Calculated properties

revTPSS run on CsOH (Cmc21, no. 36) finished: average volume per atom = 19 Å^3/atom
HSE run on H3PO4 (P21/c, no. 14) finished: average volume per atom = 11 Å^3/atom [lab value: volume 10.06 Å³/atom (295 K, diffraction)]
r2SCAN+D3 run on EuB6 (Pm-3m, no. 221) finished: shear modulus of a randomly oriented polycrystal = 119 GPa, E_iso = 286 GPa, ν (polycrystalline) = 0.204, elastic stiffness constant C11 = 464 GPa, elastic stiffness constant C12 = 9.0 GPa, elastic stiffness constant C13 = 9.0 GPa [lab value: C11 415 GPa (single crystal, 200 K, ultrasonic), C12 42 GPa (single crystal, 200 K, ultrasonic)]
optB88-vdW run on alpha-Fe2O3 (R-3c, no. 167) finished: theoretical electronic band gap = 0.5 eV [lab value: band gap 2.2 eV (α, pure)]